{"formula": "LiBiSb2", "sg": "Cmmm, No. 65", "xc": "r2SCAN+rVV10", "calculated band gap [eV]": 0.00}
{"formula": "As2O", "sg": "Pmmn, No. 59", "xc": "r²SCAN", "calculated band gap [eV]": 0.00}
{"formula": "Ba2ZnMoO6", "sg": "P-3m1, No. 164", "xc": "HSE06", "calculated band gap [eV]": 3.73}
{"formula": "MgPd4Ga3", "sg": "Im-3m, No. 229", "xc": "r²SCAN", "calculated band gap [eV]": 0.00}
{"formula": "BiBr2Cl", "sg": "Pnma, No. 62", "xc": "HSE06", "calculated band gap [eV]": 3.60}
{"formula": "NdNiSb", "sg": "P63/mmc, No. 194", "xc": "r2SCAN+rVV10", "remark": "4f levels left out", "calculated band gap [eV]": 0.00}
{"formula": "K5V3F20", "sg": "C2/m, No. 12", "xc": "r2SCAN+rVV10", "calculated band gap [eV]": 1.71}
{"formula": "Bi2GeTe3", "sg": "P4/mmm, No. 123", "xc": "r2SCAN+D4", "calculated band gap [eV]": 0.00}
{"formula": "Rb2MgTe2", "sg": "Ibam, No. 72", "xc": "r2SCAN+rVV10", "calculated band gap [eV]": 2.78}
{"formula": "Na2Nb4O11", "sg": "R3c, No. 161", "xc": "r²SCAN", "calculated band gap [eV]": 3.32, "experiment": "Na2Nb4O11 (C2/c): band gap 3.6 eV (powder)"}
{"formula": "ScAl3O6", "sg": "P1", "xc": "HSE06", "calculated band gap [eV]": 6.02}
{"formula": "Ca2Ti3O8", "sg": "P2/m", "xc": "HSE06", "calculated band gap [eV]": 4.24}